Simulation summary

Within r²SCAN, strontium palladium germanide (Sr2Pd3Ge) [No. 166] is found to have a volume of 20 Å^3/atom.
Within r²SCAN, K2TeOF4 [No. 63] is found to have a volume of 18 Å^3/atom. As measured, it has a volume of 17.95 Å³/atom (diffraction).
Within r²SCAN, CaAu2Al intermetallic [No. 194] is found to have a volume of 21 Å^3/atom.
thallium platinum rhodium selenide (Tl2PtRh2Se6) [No. 12] was studied in r²SCAN+rVV10, where its volume equals 24 Å^3/atom.
Within r²SCAN+rVV10, C11H11N3S2 [No. 2] is found to have a volume of 10 Å^3/atom.
Within r²SCAN, potassium calcium fluoride (K2Ca3F8) [No. 12] is found to have a volume of 19 Å^3/atom.
Within r²SCAN, nickel plutonium oxide (NiPu2O8) [No. 12] is found to have a volume of 12 Å^3/atom.
Li2PbSnSeS3 [Cm] was studied in r²SCAN, where its volume equals 23 Å^3/atom.
Ag4Se2S [No. 12] was studied in r²SCAN, where its volume equals 21 Å^3/atom.
Within r²SCAN, magnesium zinc oxide (MgZn2O3) [No. 164] is found to have a volume of 10 Å^3/atom.
Ag2InAl2 intermetallic [No. 127] was studied in r²SCAN, where its volume equals 19 Å^3/atom.
NiV2Se5 [Cmcm] was studied in r²SCAN+rVV10, where its volume equals 20 Å^3/atom.
Within r²SCAN, WIr2 intermetallic [No. 62] is found to have a volume of 15 Å^3/atom.
yttrium sulfide (Y4S3) [No. 166] was studied in r²SCAN+rVV10, where its volume equals 23 Å^3/atom.
Within r²SCAN+rVV10, (H3O)(H2)Cl·2H2O [No. 9] is found to have a volume of 10 Å^3/atom.
Pm(BH4)3 [No. 226] was studied in r²SCAN, where its volume equals 11 Å^3/atom.
Within r²SCAN+rVV10, yttrium platinum telluride (Y4PtTe3) [No. 65] is found to have a volume of 28 Å^3/atom.
Within r²SCAN, ZrPtZn2 intermetallic [No. 216] is found to have a volume of 16 Å^3/atom.
Within r²SCAN, La5Sc intermetallic [No. 65] is found to have a volume of 36 Å^3/atom.
Cu2Al2Te3Se [No. 5] was studied in r²SCAN+rVV10, where its volume equals 26 Å^3/atom.
Within r²SCAN, BaLaAu2 intermetallic [No. 123] is found to have a volume of 29 Å^3/atom.
SrAu2GeSe4 [I222] was studied in r²SCAN+rVV10, where its volume equals 26 Å^3/atom.
Within r²SCAN+U+rVV10, Na2SrVCl6 [R3] is found to have a volume of 25 Å^3/atom.
rubidium strontium mercury chloride (RbSrHgCl5) [No. 15] was studied in r²SCAN+rVV10, where its volume equals 33 Å^3/atom.
Pd5Zn6 [Immm] was studied in r²SCAN, where its volume equals 15 Å^3/atom.
ZnTiF6·6H2O [No. 148] was studied in r²SCAN+rVV10, where its volume equals 10 Å^3/atom.
Within r²SCAN, LaRhPtIn [P-3m1] is found to have a volume of 21 Å^3/atom.
lanthanum iridium copper silicide (La2Ir2CuSi3) [No. 38] was studied in r²SCAN, where its volume equals 19 Å^3/atom.
titanium tungsten boride (Ti3WB4) [No. 6] was studied in r²SCAN, where its volume equals 10 Å^3/atom.
Within r²SCAN, potassium beryllium oxide (K10Be4O9) [No. 2] is found to have a volume of 16 Å^3/atom.
tantalum tungsten silicide (TaWSi4) [No. 12] was studied in r²SCAN, where its volume equals 14 Å^3/atom.
Within r²SCAN, magnesium iridium germanide (Mg4Ir7Ge6) [No. 229] is found to have a volume of 16 Å^3/atom.